Calculations on TlHBr2 (space group I4/mcm) with HSE06 yield a theoretical direct band gap of 3.457 eV and a harmonic mean of the directional hole effective masses of 0.603 m_0.
Calculations on C<sub>4</sub>H<sub>7</sub>BrINTe<sub>2</sub> (space group Cc, no. 9) (under uniaxial strain of +1% in the [001] direction) with PBEsol yield a theoretical direct band gap of 1.712 eV.
With HSE06+D3, we obtain for HfSn<sub>3</sub>S<sub>6</sub>Se<sub>2</sub> (space group P3m1, no. 156) (under biaxial strain of -3% in the (10-10) plane) a theoretical direct band gap of 1.459 eV, a strain energy per atom of 11.72 meV atom⁻¹ and an average in-plane stress (tensile positive) of -2.642 GPa.
Calculations on Lu<sub>2</sub>Si<sub>2</sub>S<sub>7</sub> (space group C2/m, no. 12) with HSE06 yield a theoretical direct band gap of 3.094 eV.
With WC, we obtain for MgHg<sub>2</sub>Se<sub>3</sub> (space group Cc, no. 9) (remark: doubtful: the gap is so narrow that the bands may be crossed or inverted) a theoretical direct band gap of 0.064 eV.
With r2SCAN, we obtain for Ga<sub>2</sub>AlP<sub>3</sub> (space group Cm, no. 8) (under biaxial strain of +2% in the (010) plane) a theoretical direct band gap of 1.813 eV.
With GW (G0W0@r2SCAN), we obtain for ScAgSe<sub>2</sub> (space group C2/m, no. 12) a theoretical direct band gap of 2.369 eV.
Calculations on SrGeH<sub>6</sub> (space group R-3m, no. 166) with HSE06 yield a theoretical direct band gap of 2.815 eV, a Hill shear modulus of 23.17 GPa, an E<sub>VRH</sub> of 58.24 GPa, a c<sub>11</sub> of 70.38 GPa, a c<sub>12</sub> of 20.20 GPa and a c<sub>13</sub> of 12.47 GPa.
Calculations on Bi<sub>2</sub>Sb<sub>4</sub>SeTe<sub>8</sub> (space group Cm, no. 8) with GW (G0W0@r2SCAN) yield a theoretical direct band gap of 0.567 eV.
Calculations on orthorhombic SiS<sub>2</sub> (space group Ibam, no. 72) (-4.5% biaxial strain parallel to (010), zero out-of-plane strain) with RS-DDH yield a theoretical direct band gap of 4.967 eV.
With r2SCAN+D3(BJ), we obtain for C4H6N4O4 (space group R-3) (at 2 GPa) a theoretical direct band gap of 3.206 eV.
With HSE06+D3, we obtain for C<sub>18</sub>H<sub>10</sub>S<sub>4</sub> (space group P-1, no. 2) (at 2 GPa) a theoretical direct band gap of 1.584 eV.
With HSE06, we obtain for K<sub>4</sub>NiPdTe<sub>4</sub> (space group C2/m, no. 12) a theoretical direct band gap of 1.938 eV.
With HISS, we obtain for COTe (space group R3m, no. 160) (at 2 GPa) a theoretical direct band gap of 3.858 eV and a harmonic mean of the directional hole effective masses of 1.050 m_0.
With sX-LDA, we obtain for Fe<sub>4</sub>TiSi<sub>3</sub> (space group P4/mmm, no. 123) (under biaxial strain of +2% in the (001) plane) a theoretical direct band gap of 0.241 eV.
With HSE06, we obtain for Sr<sub>3</sub>Mg<sub>2</sub>Cu<sub>2</sub>As<sub>4</sub> (space group P-3m1, no. 164) a theoretical direct band gap of 1.226 eV and a harmonic mean of the directional hole effective masses of 0.175 m_0.
With HSE06+D3, we obtain for TlGaSSe (space group P63mc) (+3.6% uniaxial strain along [11-20], other dimensions held) a theoretical direct band gap of 0.798 eV, a strain energy per atom of 7.445 meV atom⁻¹ and a σ<sub>uniaxial</sub> (tensile > 0) of 2.537 GPa.
With HSEsol, we obtain for CaAl<sub>2</sub>S<sub>4</sub> (space group I422, no. 97) (under uniaxial strain of -0.8% in the [100] direction) a theoretical direct band gap of 4.646 eV. As measured, unstrained CaAl2S4 (Fddd) has a band gap of 4.83 eV (single crystal, 13 K, optical absorption).
With GW (G0W0@PBE), we obtain for ordered Mg<sub>0.25</sub>Zn<sub>0.75</sub>O (space group Pm, no. 6) (under uniaxial strain of +1.5% in the [001] direction) a theoretical direct band gap of 2.557 eV. In the lab, Mg0.25Zn0.75O (alloy, wurtzite, P63mc) shows a band gap of 3.8 eV (film, 300 K, optical absorption).
With PBEsol, we obtain for InTaO<sub>4</sub> (space group P1, no. 1) a theoretical direct band gap of 2.988 eV.
With DSH, we obtain for C<sub>6</sub>H<sub>12</sub>N<sub>2</sub>PdS<sub>4</sub> (space group P-1, no. 2) (-3% biaxial strain parallel to (100), zero out-of-plane strain) a theoretical direct band gap of 4.877 eV.
With HSE06, we obtain for GaBP<sub>2</sub> (space group P3m1, no. 156) (under biaxial strain of +0.8% in the (11-20) plane) a theoretical direct band gap of 1.275 eV.
With HSE06+D3(BJ), we obtain for CaZnAsI (space group R-3m) (+1.8% shear strain between [1-100] and [0001]) a theoretical direct band gap of 1.543 eV.
Calculations on As4Te3S3 (space group Cm) with r2SCAN+D4 yield a theoretical direct band gap of 1.041 eV.